crystal; space group; system; theory; remark; result; expt.
Mg3Ni2Ga9; Immm; (011) surface, no spin; r2SCAN+rVV10; -; work function Φ 3.98 eV; -
monoclinic CaGeSe2; Pm; -; r2SCAN meta-GGA; -; compression modulus 41 GPa; -
YAgTe2; R-3m; neutral Ag vacancy; r2SCAN+rVV10; -; net magnetic moment of the vacancy supercell relative to the pristine supercell 0.00 Bohr magnetons; -
trigonal Mg2Al2Se5; P-3m1; carriers: holes; HSE06 with spin-orbit coupling where it matters, at 300 K; -; hole density-of-states effective mass (HSE06) 1.18 m_0; -
hexagonal Mg8ZnN6; P63/mcm; Au on the Mg site (Au_Mg); the study of a defect (r2SCAN, against HSE06's band edges); -; defect formation enthalpy at mid-gap E_F under the growth conditions most favourable to the defect 3.06 eV; -
cubic Nb3Pt; Fm-3m; -; r2SCAN meta-GGA; -; V/N 17.1 Å3/atom; Nb3Pt (Pm-3n): volume = 17.13 Å³/atom (diffraction)
trigonal ordered Mg0.125Zn0.875O; P3m1; -; r2SCAN meta-GGA; -; "equilibrium crystal shape (ECS) flatness 1; Wulff area fraction of the main facet family 42 %; area-weighted mean surface energy from the Wulff construction 1.34 J m⁻²"; -
Gd8Lu7IrO24; P-1; -; HSE06 hybrid DFT; the magnetic order is undecided; net magnetization 0.00 μB/atom; -
La3Cu3Sb4; I-43d; -; evGW0 from r2SCAN; -; minimum direct band gap (evGW0) 0.69 eV; -
monoclinic Cu2ZnSiSe3S; Cm; -; r2SCAN+rVV10; -; compression modulus 79 GPa; -
LaNi2Si2; I4/mmm; -; r2SCAN meta-GGA; -; formation energy per atom -0.78 eV atom⁻¹; -
tetragonal Sm8Pd7BiSb16; I-4m2; -; r2SCAN meta-GGA; -; formation energy per atom -0.85 eV atom⁻¹; -
triclinic Ti7VF24; P-1; -; r2SCAN+U; -; V/N 13.8 Å3/atom; -
Pt15AlSn4; P4/mmm; (113) surface; r2SCAN meta-GGA; -; surface energy σ 1.58 J m⁻²; -
monoclinic KYMnWO6; P21; -; r2SCAN meta-GGA; -; "max. atomic moment 4.05 Bohr magnetons; magnetisation μ_0M 0.00 T; FM stabilisation energy against the most favourable competing order -9 meV per magnetic atom"; -
orthorhombic RbCuO2; Cmcm; -; r2SCAN meta-GGA; -; "shear modulus 16 GPa; elastic modulus (E) 42 GPa"; -